Calculated properties

Compound & Space group & System & Method & Remark & Magnetic moment [μB per atom] & lab value \\
\hline
YFe$_2$ & P6$_3$/mmc, No. 194 & +2.25% (0001) biaxial strain, out-of-plane dimension fixed & DFT (PBE) & - & 1.1 & unstrained YFe2 (phase not stated): saturation moment per atom = 0.933 μB (4.2 K, crystalline compound) \\
L10 FePd & - & P = 10 GPa & r2SCAN meta-GGA & - & 1.7 & FePd (alloy, Fm-3m) at ambient pressure: saturation moment per atom = 1.685 μB (magnetic induction) \\
VSn$_4$S$_9$Se & P3m1, No. 156 & - & DFT (PBEsol) & - & 0.1 & - \\
Zr$_2$FeBiTe$_2$ & P$\bar{4}$m2, No. 115 & - & DFT (PBEsol) & - & 0.3 & - \\
NdPtSn & P-62m & - & DFT (PBE) & - & 1.1 & - \\
Pr2CN2O2 & P-3m1 & +0.75% uniaxial strain along [11-20] & DFT (PBEsol) & - & 0.6 & - \\
Mo4InSe8 & F-43m & -1.5% uniaxial strain along [110] & DFT (PBE) & doubtful: the cells may differ in a second way, such as a distortion that only some of them made, so their differences needn't come from the stated change & 0.1 & - \\
VSnTe4 & P2/m & - & vdW-DF-cx & not the ground state & 0.1 & - \\